First-principles data

formula  space group  system  measured  theory  remark  result
B2 ClTl  -  -  band gap = 3.25 eV (CsCl structure, 4.2 K, indirect, X6+ to R6-)  PBE0  -  theoretical band gap 3.23 eV
BaO$_6$PbSi$_2$  Amm2  -  -  SevenNet-0 (machine-learned potential)  doubtful: it relaxed to a cell whose proportions differ from the given one's by over 8%; without LO-TO splitting  highest zone-center phonon 971 cm-1
Si$_4$Sn  C2/m  -  -  r2SCAN+SOC  -  shear modulus (Hill average) 55.71 GPa; Young's modulus (Hill average) 136.1 GPa; Poisson's ratio (Hill average) 0.222; Vickers hardness (empirical estimate) 8.412 GPa; longitudinal speed of sound in a polycrystal 6.784 km/s
GeHfO$_8$SiZr  I-4m2  +3.6% biaxial strain parallel to (001)  -  PBE  -  volume 12.2 Å³/atom
orthorhombic Mo₂ReS₈Ti  Imm2  [100] axis strained uniaxially by +1%  -  vdW-DF-C09  -  density of states within about 0.4 eV of the Fermi level 0.187 states/eV per atom; energy relative to the unstrained cell 1.060 meV/atom; uniaxial stress, positive in tension 1.972 GPa
Mg$_2$S$_3$SeZn$_2$  P1  ordered P1 structure with 67% unlike-atom pairs  -  B3LYP  -  theoretical band gap 3.77 eV
Mn3Co3AsP2  P-6  -  -  PET-OMat-S (machine-learned potential)  -  elastic constant C44 81.51 GPa; Poisson's ratio (Hill average) 0.285; longitudinal speed of sound in a polycrystal 6.018 km/s; transverse speed of sound in a polycrystal 3.299 km/s; elastic Debye temperature 480.4 K
In$_3$Lu  Pm-3m  -  -  PBE  -  bulk modulus 56 GPa
BrCrO  -  freestanding sheet  -  HSEsol  -  ionization potential 7.00 eV
Al$_3$CNi$_9$  P4/mmm  -  -  PBEsol  -  theoretical band gap 0.00 eV
2H-MoTe$_2$  -  pressurized to 1 GPa  -  LDA (VWN)  -  electron effective mass 0.46 m_e
O$_3$PbRb$_2$  Cmc2$_1$  constrained to the Cs$_2$PbO$_3$ lattice  -  HSE06@PBE  -  theoretical band gap 2.39 eV
Ge$_3$Si$_2$Sn  Cm  ordered Cm structure  -  rSCAN  doubtful: it includes the strain energy of another functional's geometry  energy relative to the Cc order 18.56 meV/atom
CdSe  P3221  -  CdSe (P63mc): band gap = 1.74 eV (300 K)  GW (G0W0@PBE)  -  theoretical band gap 0.96 eV
FeGeNi$_2$  P4/mmm  +1% biaxial strain parallel to (001)  -  SevenNet-0 (machine-learned potential)  not the ground state  energy relative to the unstrained cell 0.918 meV/atom; mean in-plane stress, positive in tension 1.229 GPa
cubic BaFeO3  Pm-3m  -  BaFeO3 (R3m): volume = 13.08 Å³/atom (293 K, diffraction)  PBE  -  volume 12.4 Å³/atom
InAlGa2O6  R3  +1% uniaxial strain along [1-100]  -  PBE  -  theoretical band gap 2.32 eV
PbCd2V2O8  R-3m  -  -  PBE+U  -  formation energy -1.92 eV/atom
CsCl-type MgPd  Pm-3m  -  volume = 15.19 Å³/atom (diffraction)  MACE-MPA-0 (machine-learned potential)  -  volume 16.1 Å³/atom
HfPtSiP  P4/nmm  -  -  PBEsol  -  volume 15.6 Å³/atom
rhombohedral In₂AlGaO₆  R3  (0001) plane strained biaxially by +1%  -  PET-OMat-S (machine-learned potential)  -  volume 11.2 Å³/atom
Hg$_2$Mg$_3$S$_4$Se  R3m  -2% biaxial strain parallel to (0001)  -  SevenNet-0 (machine-learned potential)  -  energy relative to the unstrained cell 4.969 meV/atom; mean in-plane stress, positive in tension -1.613 GPa
delta′-Ti2N  I41/amd  -3% biaxial strain in the (001) plane  -  GFN1-xTB (tight binding)  -  energy relative to the unstrained cell 16.88 meV/atom; mean in-plane stress, positive in tension -8.070 GPa
AsNbPTa  Imm2  -1.5% biaxial strain parallel to (010)  -  PET-OMat-S (machine-learned potential)  -  volume 16.6 Å³/atom
C$_7$Si$_6$Zr  R3m  -  -  r2SCAN+rVV10  -  volume 11.1 Å³/atom
NNbTi  Pmn2$_1$  -  -  PBE  -  density 6.630 g/cm³; mean distance to the nearest neighbour 2.101 Å; lattice constant a 2.997 Å; lattice constant b 5.334 Å; lattice constant c 4.849 Å; mean distance from the Nb site to its 3 nearest neighbours 2.173 Å
SiSn  P6$_3$mc  -  -  r2SCAN  -  volume 27.2 Å³/atom
Ge$_7$Si$_3$  R3m  -1.6% biaxial strain parallel to (10-10)  -  Tersoff (force field)  -  energy relative to the unstrained cell 6.543 meV/atom; mean in-plane stress, positive in tension -3.073 GPa
Rb6AuCuO2  P-6m2  on the lattice of Cs6AuCuO2  -  LDA  -  theoretical smallest direct gap 1.063 eV
Cu$_5$Pt  Cmmm  uniaxial strain ∥ [001]: +1%  -  rev-vdW-DF2  -  theoretical band gap 0.00 eV
ZrTi3Nb2N6  P4/mmm  -  -  PBEsol  -  volume 10.2 Å³/atom
DyNbS4  I-4m2  at 1 GPa  -  PBEsol  -  volume 22.9 Å³/atom